Simulation summary

Compound  Symmetry  Case  experiment  Theory  Remark  Result
Heusler NbCo2Al  Fm-3m  -  ordered moment 0.67 μB (for Co)  mBEEF  -  mean density of states in a window of roughly ±0.4 eV centred on EF 0.229 states/eV per atom; maximum atom-resolved spin moment 1.167 Bohr magnetons
orthorhombic Y2Au3Zn4Al  C222, no. 21  -  -  r2SCAN+rVV10  -  mean density of states in a window of roughly ±0.4 eV centred on EF 0.435 states/eV per atom
trigonal K2MgCoH6  P-3, no. 147  neutral vacancy on the K sublattice (V(K)), 30-site supercell  -  BLYP  -  mean density of states in a window of roughly ±0.4 eV centred on EF 0.238 states/eV per atom
rhombohedral Y8P3Te4Se  R-3m, no. 166  -  -  vdW-DF3-opt2  -  mean density of states in a window of roughly ±0.4 eV centred on EF 0.384 states/eV per atom
La2Cu3Si  P63/mmc  neutral Si vacancy, 36-atom cell  -  r2SCAN+SOC  -  mean density of states in a window of roughly ±0.4 eV centred on EF 0.449 states/eV per atom
hexagonal Y3Ir2In4  P-6, no. 174  Au-on-Ir substitution (Au(Ir)) (next to 3 In and 6 Y), 25% Au-doped  -  r2SCAN+D3(BJ)-ATM  -  mean density of states in a window of roughly ±0.4 eV centred on EF 0.470 states/eV per atom
Ru2FeAl  R-3m  Au substituting for Ru, 1 in 16  -  LDA  -  mean density of states in a window of roughly ±0.4 eV centred on EF 0.947 states/eV per atom; spin polarization near the Fermi level 1.90 %; total spin moment ms of the cell 0.648 Bohr magnetons; maximum atom-resolved spin moment 2.628 Bohr magnetons
Fe3Co3Ga2  Pmmm  Pt substituting for Fe (next to 4 Fe and 4 Ga), 16.7% Pt  -  r2SCAN-L  -  mean density of states in a window of roughly ±0.4 eV centred on EF 0.499 states/eV per atom; spin polarization near the Fermi level -21.35 %; total spin moment ms of the cell 21.28 Bohr magnetons; maximum atom-resolved spin moment 2.847 Bohr magnetons
monoclinic Ag5Cu3  C2/m, no. 12  -  -  r²SCAN  doubtful  mean density of states in a window of roughly ±0.4 eV centred on EF 0.254 states/eV per atom
monoclinic SbAs2Se6  C2/c, no. 15  -  -  HSE06  -  mean density of states in a window of roughly ±0.4 eV centred on EF 0.224 states/eV per atom
hexagonal La7Ir3  P63mc, no. 186  neutral Ir-on-La antisite (Ir(La)) (site 3 of 3), 40-site supercell  -  r2SCAN+SOC  -  mean density of states in a window of roughly ±0.4 eV centred on EF 0.940 states/eV per atom
Sr4Ga3Ge  Pmm2  neutral O interstitial, 32-atom cell  -  r²SCAN  -  mean density of states in a window of roughly ±0.4 eV centred on EF 0.541 states/eV per atom